First-principles data

formula	space group	case	functional	remark	result	experiment
Ti6Ga2C	P4/mmm	+2% uniaxial strain along [001], other dimensions held	HSE06	-	density of states within about 0.2 eV of the Fermi level 0.647 states/eV per atom; energy relative to the unstrained cell 3.900 meV/atom; uniaxial stress, positive in tension 4.096 GPa	-
CaCuGe	P63/mmc	-	GGA-PBEsol	-	volume 19.5 Å³/atom	CaCuGe (Pna21): volume 19.46 Å³/atom (diffraction)
GaBP2	P3m1, No. 156	(10-10) in-plane biaxial strain of +2.4%, no out-of-plane cell relaxation	r²SCAN	-	energy relative to the unstrained cell 16.40 meV/atom; mean in-plane stress, positive in tension 6.639 GPa	-
LuOs2Al2B	P4/mmm, No. 123	-	HSE06	without LO-TO splitting	highest zone-center phonon frequency 652 cm-1	-
InGaAl3Sb5	Imm2, No. 44	-	TM	-	formation energy -0.03 eV/atom	-
LuCu4Au	F-43m, No. 216	-	optB86b-vdW+SOC	-	density of states within about 0.2 eV of the Fermi level 0.524 states/eV per atom	-
Ba4Cd	I4/m	-	PET-OMat-S (machine-learned potential)	-	bulk modulus 11 GPa	-
Hf2Sn	I4/mcm	-	GGA-PBEsol	-	resistivity times mean free path, ρλ (in the basal plane) 32.01 10⁻¹⁶ Ω m²; resistivity times mean free path, ρλ (along c) 12.63 10⁻¹⁶ Ω m²; Poisson's ratio (Hill average) 0.274; longitudinal speed of sound in a polycrystal 4.152 km/s; transverse speed of sound in a polycrystal 2.317 km/s; elastic Debye temperature 275.8 K	-
InGaSe2I2	Cm, No. 8	(010) in-plane biaxial strain of +1.5%, no out-of-plane cell relaxation	HSE06+D3(BJ)	-	calculated smallest direct gap 2.028 eV; energy relative to the unstrained cell 1.725 meV/atom; mean in-plane stress, positive in tension 0.558 GPa	-
Al2B3N5	R3m, No. 160	-	evGW0@PBEsol	-	calculated smallest direct gap 5.364 eV	-
CsYIn2I4Br2	P1	+2% uniaxial strain along [001]	r²SCAN0	-	calculated band gap 3.82 eV	-
Rb2MgC2O6	R-3m, No. 166	-	GGA-PBEsol	-	shear modulus (Hill average) 25.11 GPa; Young's modulus (Hill average) 64.90 GPa; Poisson's ratio (Hill average) 0.292; longitudinal speed of sound in a polycrystal 4.838 km/s; transverse speed of sound in a polycrystal 2.622 km/s	-
LiCuGa2Se4	I-4, No. 82	uniaxial [110] strain of +1.5%, laterally clamped	GGA-PBEsol	doubtful	static dielectric constant 11.0	-
TiPdNiAl	F-43m, No. 216	-	GGA-PBEsol	-	lowest optical phonon at the zone centre (negative if imaginary) 85.65 cm⁻¹	-
Ba4SrAu2S2O6	C2/m, No. 12	-	LDA	doubtful: it includes the strain energy of another functional's geometry	formation energy -2.00 eV/atom	-
Mg4ZnSe5	R-3m	-	r²SCAN	-	lattice constant a 3.849 Å; lattice constant c 47.12 Å; density 4.594 g/cm³; mean distance to the nearest neighbour 2.714 Å	-
LiSc2TaO6	R3, No. 146	ε_biax = +1.5% in the (0001) plane	G0W0+BSE	-	binding energy of the lowest direct exciton 1.130 eV; energy of the lowest bright exciton 5.167 eV; refractive index at 589 nm with excitons 2.118	-
AlB4N5	I-4, No. 82	-	rSCAN	-	formation energy -1.26 eV/atom	-
KTlI2	R3m, No. 160	-	SG4	-	formation energy -1.07 eV/atom	-
Ti3Ru	Immm, No. 71	-	r²SCAN	-	lowest optical phonon at the zone centre (negative if imaginary) 173.4 cm⁻¹	-
TiMo3S5Se3	P3m1, No. 156	lattice parameters set to TiSn3S5Se3 values	rVV10	doubtful	density of states within about 0.4 eV of the Fermi level 0.783 states/eV per atom; spin polarisation near the Fermi level 35.94 %	-
Ca4Au2BiP	P2/m, No. 10	-	PET-OMat-S (machine-learned potential)	-	bulk modulus 46 GPa	-
CsAuCdTe2	Cmme, No. 67	-	HSE06	-	lowest optical phonon at the zone centre (negative if imaginary) 24.54 cm⁻¹	-
Hf2RhZn	Fm-3m, No. 225	-	GGA-PBEsol	-	elastic constant C44 34.65 GPa; Poisson's ratio (Hill average) 0.408; longitudinal speed of sound in a polycrystal 3.951 km/s; transverse speed of sound in a polycrystal 1.559 km/s; elastic Debye temperature 203.6 K	-
monoclinic NO2	-	under 6 GPa	PET-MAD-S 1.6+D3(BJ) (machine-learned potential)	-	volume 10.0 Å³/atom	NO2 (P21/c) at ambient pressure: volume 13.54 Å³/atom (228 K, diffraction)
InYO2	R-3m	-	r²SCAN	-	volume 16.6 Å³/atom	-
CdY2Ag	Fm-3m, No. 225	-	AM05	-	formation energy -0.34 eV/atom	-
ordered SrS0.25Se0.75	P4/mmm, No. 123	-	GGA-PBEsol	without LO-TO splitting	highest zone-center phonon frequency 221 cm-1	-
Ba6Se3TeS2	C2/m, No. 12	(001) in-plane biaxial strain of -3%, no out-of-plane cell relaxation	B3LYP	-	calculated smallest direct gap 2.943 eV	-
ordered Hf0.75Ti0.25P	P3m1, No. 156	-	HSE06	-	density of states within about 0.2 eV of the Fermi level 0.204 states/eV per atom; shear modulus (Hill average) 94.36 GPa; Young's modulus (Hill average) 234.9 GPa; elastic constant C11 236.0 GPa; elastic constant C12 102.8 GPa; elastic constant C13 106.1 GPa	-
Ag2PbSnS2Se2	C2	-	LDA	-	volume 23.9 Å³/atom	-
orthorhombic tridymite (SiO2)	C2221, No. 20	-	GGA-PBEsol	-	lowest optical phonon at the zone centre (negative if imaginary) 40.17 cm⁻¹; mean electronic relative permittivity 2.227; long-wavelength refractive index (mean over directions) 1.492	SiO2 (amorphous): electronic permittivity 2.15 (high-frequency dielectric constant); SiO2 (amorphous, fused silica): refractive index 1.459 (fiber)